First-principles data

Within PET-MAD-S 1.6 (machine-learned potential), SrGaAl<sub>2</sub>Si (space group P-3m1, #164) (under uniaxial strain of -1% in the [1-100] direction) is found to have a volume of 23.2 Å³/atom. MnNbO<sub>4</sub> (space group Cmmm, #65) was studied in PBEsol (remark: not the ground state), where its volume equals 11.1 Å³/atom. rock-salt CdO was studied in PBE, where its volume equals 13.7 Å³/atom. Experimentally, CdO (Fm-3m) has a volume of 12.94 Å³/atom (diffraction). Within GFN1-xTB (tight binding), TiO<sub>2</sub> (space group P3<sub>1</sub>21, #152) (under biaxial strain of +2.4% in the (0001) plane) is found to have a volume of 17.3 Å³/atom. In experiments on unstrained TiO2 (P42/mnm), the volume is 10.39 Å³/atom (diffraction). Within PBEsol, AlB2-type ScB2 (space group P6/mmm) is found to have a volume of 9.8 Å³/atom. Experiment gives it a volume of 10.08 Å³/atom (diffraction). Within SevenNet-l3i5 (machine-learned potential), Mn<sub>3</sub>Ge (space group Pm-3n, #223) (under uniaxial strain of +1% in the [001] direction) is found to have a volume of 12.1 Å³/atom. trigonal Te (space group P3221) (-1.6% uniaxial strain along [11-20]) was studied in WC, where its volume equals 31.6 Å³/atom. In the lab, unstrained Te (P3121) shows a volume of 33.99 Å³/atom (diffraction). Within PBE, TiWO<sub>5</sub> (space group I4mm, #107) is found to have a volume of 17.6 Å³/atom. Sc<sub>2</sub>GaAlO<sub>6</sub> (space group R3, #146) was studied in PBE, where its volume equals 10.6 Å³/atom. Within PBEsol, Al<sub>2</sub>GaNSb<sub>2</sub> (space group P3m1, #156) is found to have a volume of 22.7 Å³/atom. Within PBE, Au<sub>2</sub>Ni<sub>3</sub>Sn<sub>2</sub> (space group C2/m, #12) (under uniaxial strain of +0.75% in the [001] direction) is found to have a volume of 17.5 Å³/atom. In<sub>2</sub>AsN (space group P-4m2, #115) was studied in vdW-DF, where its volume equals 23.7 Å³/atom. V<sub>4</sub>CN<sub>3</sub> (space group P3m1, #156) (under uniaxial strain of -2.25% in the [11-20] direction) was studied in MACE-MPA-0 (machine-learned potential) (remark: doubtful: it relaxed to a cell whose proportions differ from the given one's by over 8%), where its volume equals 10.7 Å³/atom. Within PBE, Cd<sub>4</sub>S<sub>3</sub>Se (space group Cm, #8) (under an applied pressure of 2 GPa) is found to have a volume of 26.1 Å³/atom. Within PBEsol, C49 TiSi<sub>2</sub> (under uniaxial strain of -1.5% in the [010] direction) is found to have a volume of 13.8 Å³/atom. Experimentally, unstrained TiSi2 (Fddd) has a volume of 14.14 Å³/atom (diffraction). Si<sub>3</sub>C<sub>2</sub>Ge (space group Cm, #8) (under biaxial strain of -2.4% in the (001) plane) was studied in PBEsol, where its volume equals 12.7 Å³/atom. Sr<sub>2</sub>WTeO<sub>8</sub> (space group I-4, #82) was studied in SevenNet-0 (machine-learned potential), where its volume equals 15.5 Å³/atom. BiP<sub>4</sub>TaO<sub>10</sub> (space group Pc, #7) was studied in MACE-MPA-0 (machine-learned potential), where its volume equals 15.4 Å³/atom. Within PBE, InGaAsSb (space group Pmm2, #25) (under biaxial strain of +0.8% in the (100) plane) is found to have a volume of 30.5 Å³/atom. ZnMgBr2I2 (space group Pmm2) was studied in MACE-MPA-0+D3(BJ) (machine-learned potential), where its volume equals 33.0 Å³/atom. Within PBEsol, MnFeNi2 (space group Pmmm) is found to have a volume of 10.8 Å³/atom. Within PBE+U, LuCoF6 (space group P42/mcm) is found to have a volume of 11.7 Å³/atom. Within rev-vdW-DF2, Hf<sub>3</sub>S<sub>2</sub>Se<sub>3</sub>Te (space group P3m1, #156) is found to have a volume of 24.6 Å³/atom. Within r2SCAN, HfMn6Sn6 (space group P6/mmm) (+1.5% uniaxial strain along [0001]) (remark: doubtful) is found to have a volume of 19.0 Å³/atom.